[RPBE+SOC] Sn2CGe (Cm): electronic density of states near the Fermi level (within about 0.2 eV) = 0.087 states/eV per atom
[PBE] ZnSnCSe (No. 24), uniaxial ε_[010] = +1.5%, ε⊥ = 0: E(ε) − E(0) = 1.386 meV/atom, tension-positive uniaxial stress = 1.686 GPa
[PBE] CdIn2S4 (No. 227): electron effective mass = 0.12 m_0 [experimental value: electron mass = 0.19 m_e (single crystal, density-of-states mass from Seebeck and Hall measurements)]
[HSE06@PBE] MgZnO2 (P4/mmm), -0.75% biaxial strain in the (100) plane: theoretical minimum direct energy gap = 4.265 eV [experimental value: MgZnO2 (alloy, P63mc): band gap = 4.5 eV (film)]
[PBEsol] In2AlAs2Sb (No. 156), P = 4 GPa: volume change = -6.228 %
[MACE-MPA-0 (machine-learned potential)] YTlO3 (No. 155) (remark: without LO-TO splitting): ω_max(Γ) = 525 1/cm
[PBEsol] Pb2HfSnO6 (No. 107): hole effective mass (harmonic mean over directions) = 0.661 m_0
[PBEsol] In3Al2P4Sb (P1), on the lattice of In3Al2As4Sb: average nearest-neighbour interatomic distance = 2.527 Å, mean distance d_avg of the 4 nearest atoms from the P site = 2.572 Å
[LDA] Ga4TeSeS2 (P3m1): GH = 20.55 GPa, Young's modulus E in the Hill approximation = 51.16 GPa, second-order elastic constant C11 = 103.0 GPa, second-order elastic constant C12 = 28.47 GPa, second-order elastic constant C13 = 13.73 GPa
[PBEsol] Fe2Co3Ni3 (Pmmm), +1.5% biaxial strain in the (001) plane: net magnetic moment μ = 1.48 μB/atom
[SevenNet-l3i5+D3(BJ) (machine-learned potential)] Cs2AuScCl6 (Pmn21), at 4 GPa: mean atomic volume = 25.7 Å^3/atom
[LDA (VWN)] half-Heusler ScAuSn (No. 216): theoretical energy band gap = 0.15 eV
[PBE] Mn (Im-3m) (remark: not the ground state): bulk elastic modulus = 246 GPa [experimental value: Mn (I-43m): bulk modulus = 118 GPa (293 K)]
[PBE+D3(BJ)] TaMoN2Br2 (No. 187), in the TaMoN2I2 lattice: theoretical energy band gap = 0.00 eV
[LDA] ordered W0.5Mo0.5SSe (No. 187): electron effective mass = 0.48 m_0
[PBE+D3(BJ)] VSn2S2Se4 (No. 8): formation energy = -0.46 eV/atom
[PBE] MgZnH3F (No. 38): theoretical energy band gap = 1.57 eV
[r²SCAN] ordered AlP0.5As0.5 (No. 160), +3% isotropic strain within the (0001) plane: E(ε) − E(0) = 21.36 meV/atom, ⟨σ∥⟩ (tension positive) = 5.071 GPa
[r²SCAN] LaPt3Ga2 (No. 191): mean atomic volume = 18.3 Å^3/atom
[LDA] PbCd3Se2Te2 (No. 6): electron effective mass = 0.25 m_0
[MEAM (force field)] MnFe3 (No. 187): ΔE (vs. Cmmm phase) = -14.92 meV/atom
[SevenNet-l3i5 (machine-learned potential)] Sc2CuO4 (No. 160) (remark: doubtful: it relaxed to a cell whose proportions differ from the given one's by over 8%): bulk elastic modulus = 153 GPa
[RPBE] ordered MgSn0.5Si0.25Ge0.25N2 (No. 1) (remark: doubtful): hole effective mass (harmonic mean over directions) = 0.655 m_0
[PBEsol] ordered PbGe0.25Sn0.75 (No. 3): electronic density of states near the Fermi level (within about 0.2 eV) = 0.199 states/eV per atom